First-principles data

the sodium zinc phosphide NaZnP (space group P6₃/mmc) was studied in r2SCAN, where its electronic part of the relative permittivity at the r²SCAN level equals 7.90.
ZrNb2C3 (space group P-3m1) was studied in r2SCAN, where its density ρ equals 7.34 g/cm³, its decomposition energy (negative if stable) equals 6 meV atom⁻¹, its atomisation energy per atom equals 7.66 eV/atom and its electronic density of states at the Fermi level N(EF) equals 0.27 per eV per atom.
Within r2SCAN, intermetallic HfAl (space group Pnma) is found to have an E_f of -0.39 eV/atom. Experiment gives HfAl (Cmcm) a formation enthalpy of -79.79 kJ/mol (direct synthesis calorimetry).
Ag4 Ga3 O32 S8 Sc1 (space group C2/m) was studied in r²SCANh, where its density ρ equals 3.99 g/cm³ and its decomposition energy (negative if stable) equals 7 meV atom⁻¹.
Within HSE06, PoO2 (space group Fm-3m) is found to have an E_f of -0.82 eV/atom. As measured, PoO2 (Fm-3m) has a formation enthalpy of -252 kJ/mol (cubic, 298.15 K).
intermetallic La₃Pt₂Cu (space group Cmcm) was studied in r²SCAN+rVV10, where its density ρ equals 9.65 g/cm³, its decomposition energy (negative if stable) equals 8 meV atom⁻¹, its atomisation energy per atom equals 5.72 eV/atom and its electronic density of states at the Fermi level N(EF) equals 0.80 per eV per atom.
Within r²SCAN+rVV10, Na2Au3Zn (space group R-3m) is found to have a bulk modulus B0 of 79 GPa.
Within r2SCAN, Ta18IrGe11 (space group C2) (no spin) is found to have a density ρ of 14.22 g/cm³, an atomisation energy per atom of 6.78 eV/atom and an electronic density of states at the Fermi level N(EF) of 0.414 per eV per atom.
The (112̄0) facet of As3 In5 Se3 (space group P31m) was studied in r2SCAN (remark: may be polar), where its surface energy equals 0.54 J m-2.
the yttrium bismuth telluride YBiTe₃ (space group P2₁/m) was studied in G0W0 with spin-orbit coupling, where its calculated energy gap equals 1.24 eV.
Within r2SCAN, full-Heusler Ni₂ZrIn is found to have an E_f of -0.45 eV/atom.
the magnesium platinum germanide MgPt₂Ge (space group P6₃/mmc) was studied in r2SCAN, where its net magnetic moment μ equals 0.00 μ_B/atom.
the nickel zinc silicide Ni₄Zn₃Si (space group Im3̄m) was studied in r2SCAN, where its E_f equals -0.31 eV/atom.
Dilute-limit In incorporation in yttrium germanide Y₃Ge₅ (space group Fdd2) was studied in PBEsol, where its In solution enthalpy equals 0.44 eV, its solution enthalpy ΔH_sol of In at the solid solubility limit equals 0.52 eV and its misfit volume of In equals 7.8 Å^3.
Within r²SCAN+D4, 1T-TaS₂ is found to have an E_f of -1.19 eV/atom. Experimentally, TaS2 (phase not stated) has a formation enthalpy of -354 kJ/mol, or -1.223 eV/atom (298.15 K).
As4 Si2 Sr3 (space group C2/c) was studied in r2SCAN, where its density ρ equals 4.21 g/cm³, its decomposition energy (negative if stable) equals -55 meV atom⁻¹ and its atomisation energy per atom equals 3.92 eV/atom.